We ran DFT (PBEsol) on ScC3O6H3 (space group R3m) (on the lattice of YC3O6H3) and found that its calculated band gap is 3.19 eV.

When HfNbZn2 (space group Fm-3m) is calculated with WC, the atomic volume is 16.4 Å^3/atom.

When CaMg5Se6 (space group C2/m) (+1% biaxial strain in the (100) plane, other dimensions held) is calculated with HSE06 hybrid DFT, the calculated band gap is 2.94 eV.

When BSe (space group P63/mmc) is calculated with rev-vdW-DF2, the atomic volume is 13.4 Å^3/atom.

When Nb3Au (space group Pm-3n) (-1.5% biaxial strain in the (111) plane) is calculated with DFT (PBEsol), the atomic volume is 17.1 Å^3/atom. Measurements on unstrained Nb3Au (Pm-3n) find a volume of 17.66 Å³/atom (diffraction).

We ran SCAN on ordered Ti0.5Zr1.5Ga (space group Fmm2) (on the lattice of HfZr3Ga2) and found that its calculated band gap is 0.00 eV.

When In3PSb2 (space group Pmm2) is calculated with DFT (PBEsol), the compression modulus is 49 GPa.

We ran HSE06 hybrid DFT on CaF2 (space group P42/mnm) (remark: doubtful: it includes the strain energy of another functional's geometry) and found that its total energy relative to the CaF₂-type structure is 48.82 meV per atom.